r²SCAN+DMFT at 600 K with a fixed double counting, paramagnetic gives MnCoAl (space group I4mm) (double counting: fixed, kelvin: 600) a DMFT-calculated electronic gap of the paramagnet of 0.0 eV and a largest equal-time local moment ⟨m_z²⟩^(1/2) from dynamical mean-field theory (DMFT) of 3.28 μB.
r²SCAN+rVV10 with HSE06 band edges gives a Fm3̄m SrS(100)/F4̄3m BAs(100) heterostructure a VBO (SrS − BAs) of -1.75 eV and a CBO (SrS − BAs) of -0.0912 eV.
r²SCAN+rVV10 predicts that Fm3̄m VN(100)/P3̄m1 Ge₂Sb₂Te₅(0001) (remark: this method failed a lab check: work of separation) has an ideal work of separation of 0.507 J m⁻².
r²SCAN+rVV10 with HSE06 band edges predicts that a F4̄3m ZnTe(110)/R3̄m RbTmS₂(101̄4) heterostructure (remark: 4f levels left out) has a VBO (ZnTe − RbTmS₂) of 0.989 eV and a CBO (ZnTe − RbTmS₂) of -0.160 eV.
DFT-r2SCAN predicts that Sc₆Co₂Si (space group P6̄2m) has a G of 25 GPa and an elastic modulus of 68 GPa.
HSE06 with r²SCAN's spin-orbit shift gives a vertical LaOI/PbFI heterostructure of monolayers a calculated E_g(PbFI) of 2.77 eV and a calculated E_g(LaOI) of 4.50 eV.
r²SCAN+rVV10 with HSE06 band edges gives a F4̄3m ZnS(110)/F4̄3m BN(100) heterostructure, coincidence cell 2 a VBO (ZnS − BN) of 0.268 eV and a CBO (ZnS − BN) of -2.12 eV.
DFT-r2SCAN gives NaNi₄Zn₈ (space group I4/mmm) (remark: the crystal is unstable) an energy released on reaction with solid magnesium of 0.40 eV per Mg atom.
r²SCAN+rVV10 gives I41/amd Mo2N(100) on R-3 MgTiO3(0001) (remark: this method failed a lab check: work of separation) an ideal work of separation of 0.855 J m⁻².
r²SCAN+rVV10 predicts that P3̄m1 Ta₂C(0001)/P4/nmm AgLaOS(001) has a shortest interatomic distance across the interface of 2.43 Å and an interfacial dipole energy of 0.228 eV.
r²SCAN+rVV10 predicts that P4/mmm TiAl(001)/Fm3̄m RbCl(100), coincidence cell 2 has a shortest interatomic distance across the interface of 2.68 Å and an interfacial dipole energy of 2.81 eV.
r²SCAN+rVV10 gives P63/mmc Na3As(0001) on R-3m Ba3P2O8(0001) an ideal work of separation of 0.684 J m⁻², a shortest interatomic distance across the interface of 2.26 Å and an interfacial dipole energy of 1.45 eV.
r²SCAN+rVV10 with HSE06 band edges predicts that a P3̄m1 MgI₂(0001)/I4₁/a BaMoO₄(101) heterostructure, coincidence cell 2 has a VBO (MgI₂ − BaMoO₄) of 0.154 eV and a CBO (MgI₂ − BaMoO₄) of -1.23 eV.
r²SCAN+rVV10 gives Fd3̄m C(110)/R3m RbIO₃(112̄0) a shortest interatomic distance across the interface of 1.41 Å.
r²SCAN+rVV10 predicts that P6₃/mcm Y₅Ge₃(0001)/Fm3̄m Cu(111) has an ideal work of separation of 2.41 J m⁻², a shortest interatomic distance across the interface of 2.48 Å and an interfacial contact potential of -1.12 eV.
r²SCAN+rVV10 predicts that the Ag(111)/LaAlO₃(101̄4) interface (remark: this method failed a lab check: a work of adhesion's change between two substrates) has an ideal work of separation of 0.770 J m⁻², a work of adhesion (capped at twice the metal surface energy) of 0.768 J m⁻² and an equilibrium contact angle of 112 degrees.
HSE06 with r²SCAN's spin-orbit shift gives a vertical LaOCl/SnS heterostructure of monolayers a calculated E_g(SnS) of 2.13 eV and a calculated E_g(LaOCl) of 5.90 eV.
r²SCAN+rVV10 with HSE06 band edges gives Fm-3m Cu(100) on Fd-3m Ge(100) (remark: this method failed a lab check: a barrier's change between two metals on one substrate) an n-SBH of 0.632 eV and a p-SBH of 0.0394 eV. Measurements on Cu on Ge find a Schottky barrier for electrons of 0.5 eV (300 K, n-type; average where reported values spread).
r²SCAN+rVV10 with HSE06 band edges predicts that a F4̄3m TiPtGe(100)/P4̄m2 InGaP₂(100) [zincblende (110)] heterostructure has a VBO (TiPtGe − InGaP₂) of 0.411 eV and a CBO (TiPtGe − InGaP₂) of 0.135 eV.
a dielectric-dependent hybrid with spin–orbit coupling gives the β-In₀.₂₅Ga₁.₇₅O₃/β-AlGaO₃ heterojunction, coherently strained to (2̄01)-oriented β-Ga₂O₃ a CBO (β-AlGaO₃ − β-In₀.₂₅Ga₁.₇₅O₃) of 0.885 eV, a calculated E_g(β-In₀.₂₅Ga₁.₇₅O₃) of 4.87 eV and a calculated E_g(β-AlGaO₃) of 6.05 eV.
r²SCAN+rVV10 with HSE06 band edges predicts that P4/mmm NbRu(101) on Fm-3m CeO2(110) (remark: this method failed a lab check: a barrier's change between two metals on one substrate) has an n-SBH of 0.692 eV and a p-SBH of 2.79 eV.
DFT-r2SCAN predicts that the P₀.₈La₀.₂O₂.₃/GaN interface (remark: a learned potential made the glass) has a dielectric film density of 2.72 g/cm3 and an ε_inf (insulator) of 2.27.
DFT-r2SCAN gives Heusler ScAu₂In a mean atomic volume of 19.1 Å³/atom. Measurements on it find a volume of 18.73 Å³/atom (diffraction).
DFT-PBEsol gives ThCuAs2 (space group P4/nmm) (partner: Mg(0001), face: (1 1 0)) an interfacial work of adhesion W_a to (0001)-oriented magnesium, computed with the PBEsol functional of 1.70 J m⁻² and a W_ad/W_coh with Mg(0001) (PBEsol) of 1.354.
r²SCAN+rVV10 with HSE06 band edges predicts that an I4̄2m Cu₂HgSiTe₄(001)/P4/nmm BaHCl(001) heterostructure has a VBO (Cu₂HgSiTe₄ − BaHCl) of 2.02 eV and a CBO (Cu₂HgSiTe₄ − BaHCl) of -1.72 eV.
r²SCAN+rVV10 with HSE06 band edges gives P6₃/mmc La(0001) deposited on R3̄ MgTiO₃(0001) (remark: this method failed a lab check: a barrier's change between two metals on one substrate) an n-SBH of 0.579 eV and a p-SBH of 4.69 eV.
r²SCAN+rVV10 gives Pnma LaBO3(101) on C2/c BiVO4(010) an ideal work of separation of 1.01 J m⁻², a shortest interatomic distance across the interface of 2.28 Å and an interfacial dipole energy of -1.31 eV.
r²SCAN+rVV10 gives Pnma CaSnO₃(100)/P4₂/mnm NiF₂(100) an ideal work of separation of 1.89 J m⁻², a shortest interatomic distance across the interface of 1.91 Å and an interfacial dipole energy of -1.29 eV.
r²SCAN+rVV10 with HSE06 band edges gives a F4̄3m ZnSe(110)/Fm3̄m Li₂S(110) heterostructure, coincidence cell 2 a VBO (ZnSe − Li₂S) of 0.925 eV and a CBO (ZnSe − Li₂S) of -1.06 eV.
r²SCAN with HSE06 band edges gives Mo on InAlP2(001) (remark: this method failed a lab check: a barrier's change between two contacts on one III–V crystal; this method failed a lab check: a barrier's change between two nitrides or other such compounds on Si or Ge) an n-SBH of 1.06 eV and a p-SBH of 1.17 eV.
r²SCAN+rVV10 with HSE06 band edges predicts that Pm3̄m NdCd(100) deposited on R3̄m Ca₂AsI(0001), coincidence cell 3 (remark: this method failed a lab check: a barrier's change between two metals on one substrate; 4f levels left out) has an n-SBH of 0.676 eV and a p-SBH of 1.43 eV.
r²SCAN+rVV10 gives Cmce P(010) on P-1 Ca2V2O7(001) an ideal work of separation of 0.375 J m⁻², a shortest interatomic distance across the interface of 2.62 Å and an interfacial dipole energy of 0.163 eV.